## MoSi3N4F4 (P-3, #147)
r2SCAN+rVV10 results
volume: 12.2 Å³ per atom

## t-lithium iron dioxide (Pna2_1, #33), transition: Néel
r2SCAN+U fit to orders results
mean-field Néel temperature by the fit to orders: 1031 K
Curie-Weiss temperature by the fit to orders: -1052 K
magnon bandwidth by the fit to orders: 108 meV
magnon speed by the fit to orders: 32.9 km/s

## FeCoBi2O6 (I4mm, #107)
r2SCAN+U results
formation energy: -1.39 eV per atom

## MnRhAs (Pnma)
r2SCAN meta-GGA results
formation energy: -0.51 eV per atom

## TcC4N3 (R-3c, #167)
r2SCAN meta-GGA results
net magnetic moment: 0.00 μB per atom

## Be(OH)2 (I-43m)
r2SCAN+rVV10 results
volume: 10.1 Å³ per atom
expt.: Be(OH)2 (P212121): volume 7.36 Å³/atom (50 K, diffraction)

## PtNaKAs2 (P2_1/c, #14)
PET-MAD, harmonic, on a structure that the potential relaxed and DFT didn't results
lowest optical phonon at Γ (negative if imaginary) by a learned potential: 32 cm⁻¹
highest phonon at Γ without the LO shift by a learned potential: 241 cm⁻¹
lowest phonon among the waves that double the cell (negative if imaginary) by a learned potential: 20 cm⁻¹
most imaginary phonon (negative, or 0 if there is none) by a learned potential: 0 cm⁻¹
top of the phonon spectrum by a learned potential: 241 cm⁻¹
mean phonon frequency by a learned potential: 142 cm⁻¹

## NbCu2TlS4 (P2, #3)
r2SCAN+rVV10 results
volume: 24.3 Å³ per atom